DFT results

A two-dimensional crystal of LuNbS6 (-1.5% uniaxial strain in its plane, at right angles to a shortest lattice vector) was studied in GGA-PBE, where its computed band gap Eg equals 0.00 eV.
Ni3Au4 (Cm) (spins ferromagnetic) was studied in WC, where its computed band gap Eg equals 0.00 eV.
Sr2TiSnO6 (C2/m) was studied in GGA-PBE, where its computed band gap Eg equals 2.77 eV.
As measured, unstrained GaPO4 (P3121) has a band gap of 7.1 eV. berlinite-type GaPO4 (-1.2% biaxial strain in the (0001) plane) was studied in GGA-PBE, where its computed band gap Eg equals 4.45 eV.
MgAl2S2Se2 (R-3m) (-0.8% biaxial strain in the (0001) plane) was studied in HSE, where its computed band gap Eg equals 3.32 eV.
Measurements on unstrained AlSb (sphalerite, F-43m) find a band gap of 1.58 eV (300 K, indirect). wurtzite AlSb (+0.75% biaxial strain in the (0001) plane) was studied in HSE06@PBE, where its computed band gap Eg equals 1.53 eV.
Within HSE, CdCu3SnSiO8 (R3m) (-1% biaxial strain in the (0001) plane) is found to have a computed band gap Eg of 2.96 eV.
Within optB88-vdW, Sn2Pt2S7Se (Cm) (-3% uniaxial strain along [100]) is found to have a computed band gap Eg of 0.88 eV.
Within GGA-PBE, Sc3Al2InN6 (C2/m) is found to have a computed band gap Eg of 0.83 eV.
ZrNF (F-43m) was studied in GW (G0W0@LDA), where its computed band gap Eg equals 4.62 eV.
Experiment gives TiO2 (P42/mnm) a band gap of 3.1 eV (rutile, bulk). rutile TiO2 was studied in HSE, where its computed band gap Eg equals 3.37 eV.
FeNiZnSn (P4mm) was studied in GGA-PBEsol, where its computed band gap Eg equals 0.00 eV.
Mg4GeSnO8 (P2/m) (on the lattice of Mg4HfSnO8) was studied in GGA-PBEsol, where its computed band gap Eg equals 2.50 eV.
In experiments on LiTaO3 (R3c), the band gap is 4.7 eV. Within r²SCAN, LiTaO3 (Cmcm) is found to have a computed band gap Eg of 3.88 eV.
Within GGA-PBEsol, PbSn4SeTe4 (I4/mmm) is found to have a computed band gap Eg of 0.00 eV.
Within GW (G0W0@PBE), HfAsI (P3m1) (+1% biaxial strain in the (0001) plane) is found to have a computed band gap Eg of 1.79 eV.